Mn3Os13 [Amm2] by DFT-r2SCAN => maximum atomic magnetic moment μ_max 3.23 Bohr magnetons, magnetisation μ_0M 0.10 T, magnitude of the spin polarisation P at the Fermi energy 9 %, energy advantage of parallel spin alignment over the best alternative arrangement -138 meV per magnetic atom
Bi2VO5 [Ama2] by r2SCAN+U (remark: the magnetic order is undecided) => maximum atomic magnetic moment μ_max 0.74 Bohr magnetons, magnetisation μ_0M 0.10 T
Er2Fe3Al [R-3m] by DFT-r2SCAN (remark: 4f moments left out) => maximum atomic magnetic moment μ_max 2.51 Bohr magnetons, magnetisation μ_0M 0.00 T, magnitude of the spin polarisation P at the Fermi energy 0.00 %, energy advantage of parallel spin alignment over the best alternative arrangement -83 meV per magnetic atom
K2NiF4-type CoF4K2 by DFT-r2SCAN => maximum atomic magnetic moment μ_max 2.59 Bohr magnetons, magnetisation μ_0M 0.00 T
B3Co2Ta [Pnma] by DFT-r2SCAN => maximum atomic magnetic moment μ_max 1.10 Bohr magnetons, magnetisation μ_0M 0.39 T, magnitude of the spin polarisation P at the Fermi energy 8 %, energy advantage of parallel spin alignment over the best alternative arrangement 6 meV per magnetic atom
LuMn6Sn6 [P6/mmm] by DFT-r2SCAN => maximum atomic magnetic moment μ_max 3.61 Bohr magnetons, magnetisation μ_0M 0.00 T, magnitude of the spin polarisation P at the Fermi energy 0.00 %, energy advantage of parallel spin alignment over the best alternative arrangement -8 meV per magnetic atom [measured: ordered moment = 2.15 μB (for Mn, 2 K, neutron diffraction)]
Mn2AlCr3Se8 [R-3m] by DFT-r2SCAN => maximum atomic magnetic moment μ_max 4.24 Bohr magnetons, magnetisation μ_0M 0.73 T, energy advantage of parallel spin alignment over the best alternative arrangement 3 meV per magnetic atom
GdLa2O3 [P-3m1] by DFT-r2SCAN => maximum atomic magnetic moment μ_max 6.89 Bohr magnetons, magnetisation μ_0M 0.00 T, magnitude of the spin polarisation P at the Fermi energy 0.00 %, energy advantage of parallel spin alignment over the best alternative arrangement -12 meV per magnetic atom
F6Mg2Mn [P4_2/mnm] by r2SCAN+U+rVV10 (remark: the magnetic order is undecided) => maximum atomic magnetic moment μ_max 4.24 Bohr magnetons, magnetisation μ_0M 0.56 T, energy advantage of parallel spin alignment over the best alternative arrangement 0.0 meV per magnetic atom
F4Tl2V [I4/mmm] by DFT-r2SCAN => maximum atomic magnetic moment μ_max 2.22 Bohr magnetons, magnetisation μ_0M 0.00 T, energy advantage of parallel spin alignment over the best alternative arrangement -21 meV per magnetic atom
FeSb3 [Im-3] by DFT-r2SCAN => maximum atomic magnetic moment μ_max 1.70 Bohr magnetons, magnetisation μ_0M 0.00 T, magnitude of the spin polarisation P at the Fermi energy 0.00 %, energy advantage of parallel spin alignment over the best alternative arrangement -42 meV per magnetic atom
Bi6IrO12 [R-3] by DFT-r2SCAN => maximum atomic magnetic moment μ_max 1.01 Bohr magnetons, magnetisation μ_0M 0.00 T, energy advantage of parallel spin alignment over the best alternative arrangement -83 meV per magnetic atom